crystal	symmetry	system	lab value	theory	result
Ba₂N	R3̄m, No. 166	-	-	vdW-DF3-opt2	magnetization M 0.0 Bohr magnetons per atom
Eu₂Ru₃IrAs₄	C222, No. 21	-	-	r2SCAN meta-GGA	density ρ 9.49 g/cm3; formation energy with respect to competing phases 1 meV atom⁻¹; E_coh per atom 4.97 eV atom⁻¹; D(E_F) 0.47 per eV per atom
CsCl-type YbMg	-	spin polarization neglected	-	DFT (PBE)	density ρ 5.64 g/cm3; E_coh per atom 1.69 eV atom⁻¹; D(E_F) 1.10 per eV per atom
ScMo₂B₄	Immm, No. 71	-	-	r2SCAN meta-GGA	calculated band gap 0.0 eV
KCaAs	P6̄m2, No. 187	-	-	r²SCAN+rVV10	V/N 36 A^3/atom
CoPtO₄	P2/m, No. 10	-	-	r2SCAN meta-GGA	highest magnetic moment on any atom 0.36 μ_B; magnetic polarization J 0.20 T; abs((N_↑ − N_↓)/(N_↑ + N_↓)) at E_F 90 %; ferromagnetic stabilization energy relative to the lowest competing magnetic order 20 meV per magnetic atom
LaFeO₃ perovskite	Pnma, No. 62	-	-	a study of an altermagnet's splitting in HSE06 (with r²SCAN+U's k-mesh correction)	mean altermagnetic spin-splitting energy calculated with the HSE06 hybrid functional 0.011 eV
pyrite-type SnO₂	-	-	SnO2 (P42/mnm): volume = 11.97 Å³/atom (diffraction)	HSE06 hybrid DFT	V/N 11 A^3/atom